{"formula": "cubic K₂AgFeF₆", "sg": "Fm3̄m, #225", "xc": "PBEsol", "V/N [Å3/atom]": 15.6}
{"formula": "CdSnO₂", "case": "2D sheet, on the lattice of PbSnO2", "xc": "PBEsol", "ionization potential [eV]": 4.30}
{"formula": "monoclinic PtPdTe₂S₂", "sg": "Pm, #6", "case": "+1.6% biaxial strain in the (001) plane, other dimensions held", "xc": "r2SCAN+D3(BJ)", "average DOS within approximately ±0.2 eV of the Fermi level [states/eV per atom]": 0.314, "E(ε) − E(0) [meV/atom]": 12.27, "average of the two in-plane principal stresses (tension taken as positive) [GPa]": 2.415}
{"formula": "tetragonal ThOs₂Si₂", "sg": "I4/mmm, #139", "xc": "r2SCAN", "average DOS within approximately ±0.2 eV of the Fermi level [states/eV per atom]": 0.481}
{"formula": "orthorhombic Ta₂WGe₃", "sg": "Cmcm, #63", "xc": "LDA", "remark": "doubtful: it includes the strain energy of another functional's geometry", "ΔEf [eV per atom]": 0.27}
{"formula": "trigonal ordered AlSe₀.₇₅S₀.₂₅", "sg": "P3m1, #156", "xc": "B3LYP", "calculated minimum direct energy gap [eV]": 3.576}
{"formula": "orthorhombic ordered Sn₀.₅Ge₀.₅O₂", "sg": "Cmmm, #65", "case": "-0.8% uniaxial strain along [100]", "xc": "PET-MAD-S 1.6+D3(BJ) (machine-learned potential)", "lowest optical phonon frequency at Γ (imaginary shown as negative) [cm-1]": 129.3}
{"formula": "tetragonal SrAl₂ZrO₆", "sg": "I4̄2m, #121", "case": "on the lattice of BaAl2ZrO6", "xc": "r2SCAN", "directionally averaged hole effective mass (harmonic mean) [m_e]": 1.042}
{"formula": "rhombohedral Na₃AsS₃", "sg": "R3c, #161", "xc": "PBE", "remark": "doubtful: it includes the strain energy of another functional's geometry", "ΔEf [eV per atom]": -0.85}
{"formula": "monoclinic In₂O₃", "sg": "C2/m, #12", "case": "+2% biaxial strain in the (100) plane", "experimental value": "unstrained In2O3 (R-3c): volume = 12.61 Å³/atom (diffraction)", "xc": "r2SCAN", "V/N [Å3/atom]": 13.6}
{"formula": "tetragonal VTaC₂", "sg": "P4/mmm, #123", "xc": "SevenNet-l3i5 (machine-learned potential)", "ΔEf [eV per atom]": -0.49}
{"formula": "cotunnite-type BaCl₂", "experimental value": "a = 7.865, b = 4.731, c = 9.421 Å (quoted from Brackett et al., on the paper's own axes), density = 3.86 g/cm³ (α)", "xc": "PBEsol", "cell parameter a [Å]": 7.781, "lattice constant b [Å]": 4.686, "lattice parameter c [Å]": 9.360, "density ρ [g/cm3]": 4.053, "average nearest-neighbour interatomic distance [Å]": 3.088, "shortest Ba–neighbor distance in the first coordination shell [Å]": 3.039}
{"formula": "orthorhombic ordered In₀.₅Ga₀.₅As", "sg": "Aem2, #39", "case": "-0.5% uniaxial strain along [001]", "xc": "r2SCAN", "cell parameter a [Å]": 8.361, "lattice constant b [Å]": 8.339, "lattice parameter c [Å]": 11.67, "density ρ [g/cm3]": 5.460, "average nearest-neighbour interatomic distance [Å]": 2.499, "shortest Ga–neighbor distance in the first coordination shell [Å]": 2.454}
{"formula": "half-Heusler MgAuSn", "sg": "F-43m", "xc": "PBE", "average DOS within approximately ±0.2 eV of the Fermi level [states/eV per atom]": 0.352, "avg. Fermi velocity vF [10⁵ m/s]": 9.700, "direction-averaged Drude plasma frequency [eV]": 6.365, "direction-averaged ρλ [10⁻¹⁶ Ω m²]": 12.65}
{"formula": "Na2KS3", "sg": "Amm2", "case": "+1.5% uniaxial strain along [100]", "xc": "PBE", "directionally averaged hole effective mass (harmonic mean) [m_e]": 1.411, "E(ε) − E(0) [meV/atom]": 0.466, "σ (uniaxial, tension positive) [GPa]": 0.491}
{"formula": "CrSe2", "sg": "P-3m1", "case": "-1.5% biaxial strain in the (0001) plane", "xc": "LDA", "V/N [Å3/atom]": 18.4}
{"formula": "PbGe7", "sg": "P3m1", "xc": "PBE", "V/N [Å3/atom]": 26.3}
{"formula": "rhombohedral TlGaSSe", "sg": "R3m, #160", "xc": "PBEsol", "cell parameter a [Å]": 3.711, "lattice parameter c [Å]": 22.28, "density ρ [g/cm3]": 7.220, "average nearest-neighbour interatomic distance [Å]": 2.678}
{"formula": "hexagonal CrCoAs", "sg": "P6̄2m, #189", "xc": "PBE", "remark": "not the ground state", "ΔEf [eV per atom]": -0.15}
{"formula": "rhombohedral FePd", "sg": "R3̄m, #166", "case": "spins ferromagnetic", "xc": "PBEsol", "V/N [Å3/atom]": 13.2}
{"formula": "trigonal CoAgAl₂", "sg": "P3m1, #156", "xc": "MACE-MPA-0 (machine-learned potential)", "V/N [Å3/atom]": 14.9}
{"formula": "orthorhombic VMo₂NiSi₂", "sg": "Pmma, #51", "xc": "PBE", "average DOS within approximately ±0.4 eV of the Fermi level [states/eV per atom]": 0.817}
{"formula": "monoclinic Pd₃Ni₅", "sg": "P2/m, #10", "xc": "LDA", "total magnetic moment per atom [Bohr magnetons per atom]": 0.54}
{"formula": "cubic Cr₃Ge", "sg": "Pm3̄n, #223", "case": "-3% uniaxial strain along [110], other dimensions held", "xc": "PBEsol", "average nearest-neighbour interatomic distance [Å]": 2.297, "shortest Ge–neighbor distance in the first coordination shell [Å]": 2.470, "first-shell Ge bond distance (max.) [Å]": 2.523}